First-principles data

- B1 silver bromide, -0.5% biaxial strain in the (111) plane: AM05 V/N 23.5 A^3/atom [experiment: unstrained AgBr (Fm-3m): volume 24.04 Å³/atom (diffraction)]
- manganese diboride in P6/mmm, +1.6% biaxial strain in the (0001) plane: GGA-PBEsol V/N 7.6 A^3/atom [experiment: unstrained MnB2 (P6/mmm): volume 7.93 Å³/atom (diffraction)]
- β-diniobium nitride, +1.2% biaxial strain in the (0001) plane: GGA-PBEsol V/N 13.4 A^3/atom
- zinc tin nitride in Pmc2<sub>1</sub>: SevenNet-l3i5 (machine-learned potential) V/N 13.9 A^3/atom
- NbO<sub>5</sub>Ta in Pm, -0.8% biaxial strain in the (001) plane: GGA-PBEsol V/N 13.6 A^3/atom
- β-TaNO in P21/c: MACE-MPA-0 (machine-learned potential) V/N 10.9 A^3/atom [experiment: volume 10.66 Å³/atom (diffraction)]
- KBBF (KBe2BO3F2) in R32: PET-MAD-S 1.6 (machine-learned potential) V/N 11.7 A^3/atom [experiment: volume 11.78 Å³/atom (diffraction)]
- CoF<sub>4</sub>In<sub>2</sub> in I4/mmm: GGA-PBEsol V/N 16.1 A^3/atom
- gamma-InSe in R3m: r²SCAN+rVV10 V/N 29.4 A^3/atom
- P<sub>3</sub>Ta<sub>2</sub>V in P-6: GGA-PBEsol V/N 16.7 A^3/atom
- SnGe3 in P-4m2: SevenNet-l3i5 (machine-learned potential) V/N 26.3 A^3/atom
- LiBiV4O12 in P-1, at 7.5 GPa: LDA+U V/N 10.6 A^3/atom
- theta-alumina, -0.5% uniaxial strain along [010]: rigid-ion Morse (force field) V/N 8.9 A^3/atom [experiment: unstrained Al2O3 (C2/m): volume 9.37 Å³/atom (diffraction)]
- CdHgTe<sub>2</sub> in P3m1, +1.2% uniaxial strain along [1-100]: GGA-PBE V/N 36.8 A^3/atom
- HfLi<sub>7</sub>O<sub>6</sub> in R3: SevenNet-0 (machine-learned potential) V/N 10.0 A^3/atom
- Na₄CoAl₂O₆ in No. 58: PBE+U V/N 15.2 A^3/atom
- CdHgS<sub>2</sub> in P-6m2: rVV10 V/N 28.9 A^3/atom
- As<sub>3</sub>Cd<sub>2</sub>Na<sub>5</sub> in I4/mmm: PET-OMat-S (machine-learned potential) V/N 24.4 A^3/atom
- ZrMoMn2Ru4 in R-3m, +0.75% biaxial strain in the (0001) plane: PET-OMat-S (machine-learned potential) V/N 15.2 A^3/atom
- HgS<sub>6</sub>Se<sub>2</sub>Zn<sub>7</sub> in Cm: LDA V/N 20.1 A^3/atom
- tin monoxide in Cmc2<sub>1</sub>: LDA V/N 16.9 A^3/atom [experiment: volume 19.88 Å³/atom (diffraction)]
- AsCrMnP in P3m1: PET-OMat-S (machine-learned potential) V/N 14.4 A^3/atom
- Ga<sub>4</sub>N<sub>3</sub>P in Imm2: GFN1-xTB (tight binding) V/N 15.4 A^3/atom
- Cs2Ge2Br3I3 in Pmmm, at 0.5 GPa: MACE-MPA-0 (machine-learned potential) V/N 39.0 A^3/atom